DFT results

Task: estimate the MACE-MPA-0+D3(BJ) (machine-learned potential) result for NaLa$_2$TaSO$_5$ [Pc].
Answer: G$_H$ 30.36 GPa, Young's modulus (Voigt–Reuss–Hill average) 78.20 GPa, largest normal-mode wavenumber at the simulation cell's Brillouin-zone center 691.1 cm⁻¹, excess enthalpy over a mechanical mixture of P21/c NaLa$_2$TaO$_6$ and P21/c NaLa$_2$TaS$_6$ 46.97 meV/atom, Poisson's ratio ν$_H$ in the Hill approximation 0.288 and isotropic aggregate V$_P$ 4.095 km s⁻¹

Q: What does DFT (PBEsol) give for ZnGeAs$_2$ [P$\bar{4}$m2]?
A: The V/N is 22.4 Å³ per atom.
Experimentally, ZnGeAs2 (I-42d) has a volume of 22.40 Å³/atom (diffraction).

Q: What does DFT (r2SCAN) give for Ag$_2$HgSiTe$_2$Se$_2$ [Pc]?
A: The theoretical band gap is 0.71 eV.

Q: What does DFT (PBEsol) give for Mg$_6$Tl$_2$N [Fm$\bar{3}$m]?
A: The V/N is 19.2 Å³ per atom.

Task: estimate the DFT-LDA result for ZrTa$_2$C [Cmmm].
Answer: density of states N(E) averaged over approximately E$_F$ ± 0.2 eV 0.492 states/eV per atom and mean Fermi velocity ⟨v$_F$⟩ 3.656 10⁵ m/s

Task: estimate the hybrid DFT (HSE06) result for TiSiC2 [Pmn21].
Answer: theoretical E$_g$ (direct) 1.989 eV

Q: What does HISS give for Al$_5$P$_3$AsSb [R3m]?
A: The theoretical E$_g$ (direct) is 1.793 eV and the directional harmonic mean hole mass ⟨1/m$_h$*⟩⁻¹ is 0.284 m0.

Task: estimate the DFT (r2SCAN) result for Si$_5$C [P3m1] (under 2 GPa).
Answer: lowest Γ-point phonon frequency excluding acoustic modes (imaginary reported as negative) 106.7 cm⁻¹

Q: What does DFT (PBEsol) give for Be$_2$Ru [P6$_3$/mmc]?
A: The room-temperature resistivity is 39.3 μΩ·cm.

Q: What does DFT (r2SCAN) give for Sc4GaB3O12 [P-1]?
A: The lowest Γ-point phonon frequency excluding acoustic modes (imaginary reported as negative) is -120.8 cm⁻¹, the average electronic part of the relative permittivity is 3.600 and the mean long-wavelength refractive index is 1.897.

Task: estimate the PET-MAD-S 1.6 (machine-learned potential) result for ScCuAl$_2$ [C2/m].
Answer: V/N 16.1 Å³ per atom

Q: What does DFT-LDA give for YbCo$_2$ [Fd$\bar{3}$m] ((001) in-plane biaxial strain of +3%, no out-of-plane cell relaxation) (remark: 4f moments left out)?
A: The density of states N(E) averaged over approximately E$_F$ ± 0.2 eV is 1.498 states/eV per atom, the spin polarization around the Fermi energy is -61.40 % and the maximum local spin moment is 0.797 Bohr magnetons.

Task: estimate the r²SCAN+rVV10 result for CaCoS$_2$O$_8$ [C2/m].
Answer: V/N 12.1 Å³ per atom

Task: estimate the DFT-LDA result for Zr3V3C2N4 [P3m1].
Answer: density of states N(E) averaged over approximately E$_F$ ± 0.4 eV 0.527 states/eV per atom

Task: estimate the optB88-vdW result for K$_2$CaPbO$_4$ [P2/m].
Answer: formation energy from the elements -2.04 eV atom⁻¹

Task: estimate the hybrid DFT (HSE06) result for Mg$_2$NiIr [Fm$\bar{3}$m].
Answer: theoretical band gap 0.00 eV

Q: What does BEEF-vdW give for TiNbGa2As2 [P4mm]?
A: The theoretical band gap is 0.00 eV.

Q: What does HISS give for TaNb3Ni2 [Amm2]?
A: The density of states N(E) averaged over approximately E$_F$ ± 0.2 eV is 0.609 states/eV per atom.

Task: estimate the rVV10 result for SrBi$_2$O$_4$ [C2/m] (under uniaxial strain of +1% in the [001] direction).
Answer: lowest Γ-point phonon frequency excluding acoustic modes (imaginary reported as negative) 36.54 cm⁻¹

Task: estimate the PET-OMat-S (machine-learned potential) result for ScY$_2$N$_3$ [Immm] (remark: without LO-TO splitting).
Answer: highest Γ-point phonon frequency 513 cm⁻¹

Task: estimate the DFT (r2SCAN) result for Nb$_2$WSi$_6$ [C222] (at the lattice parameters of V$_2$WSi$_6$).
Answer: density of states N(E) averaged over approximately E$_F$ ± 0.2 eV 0.294 states/eV per atom

Task: estimate the DFT (r2SCAN) result for Cu$_5$InSb [P4/mmm].
Answer: V/N 15.5 Å³ per atom

Q: What does DFT-LDA give for MoBr$_6$ [P$\bar{3}$1m] (under 4.5 GPa)?
A: The V/N is 23.0 Å³ per atom.

Q: What does hybrid DFT (HSE06) give for ZrTe [Fm$\bar{3}$m]?
A: The theoretical band gap is 0.00 eV.

Q: What does DFT (r2SCAN) give for Be2HgSSe2 [Cmc21]?
A: The directional harmonic mean hole mass ⟨1/m$_h$*⟩⁻¹ is 0.444 m0.

Task: estimate the DFT-LDA result for VSe$_2$ [P4$_2$/mnm] (remark: without LO-TO splitting).
Answer: highest Γ-point phonon frequency 321 cm⁻¹

Task: estimate the DFT (r2SCAN) result for MgCdS$_2$ [P3m1] (-3% axial strain along [1$\bar{1}$00] at fixed cross-section) (remark: without LO-TO splitting).
Answer: highest Γ-point phonon frequency 350 cm⁻¹

Task: estimate the PET-OMAD-S (machine-learned potential) result for CaPd$_2$Sb [R$\bar{3}$m].
Answer: V/N 21.0 Å³ per atom

Q: What does LAK give for CdGePAs [I212121]?
A: The theoretical band gap is 1.08 eV.

Q: What does DFT (r2SCAN) give for Rb$_3$LuCl$_6$ [R$\bar{3}$]?
A: The CBM effective mass is 0.47 m0.

Task: estimate the PBEsol+D3(BJ)-ATM+SOC result for BaSi2 [P4332] (+2.4% biaxial strain in the (001) plane).
Answer: lowest Γ-point phonon frequency excluding acoustic modes (imaginary reported as negative) 56.29 cm⁻¹

Task: estimate the DFT (PBEsol) result for YCuOS [P4/nmm].
Answer: lowest Γ-point phonon frequency excluding acoustic modes (imaginary reported as negative) 59.39 cm⁻¹, average electronic part of the relative permittivity 7.461, orientation-averaged phonon thermal conductivity at room temperature 3.360 W/(m K), phonon thermal conductivity perpendicular to the c-axis at room temperature 4.443 W/(m K), lattice thermal conductivity κ$_L$ along c at room temperature 1.193 W/(m K) and mean κ$_{lat}$ of the monoisotopic crystal at room temperature 3.372 W/(m K)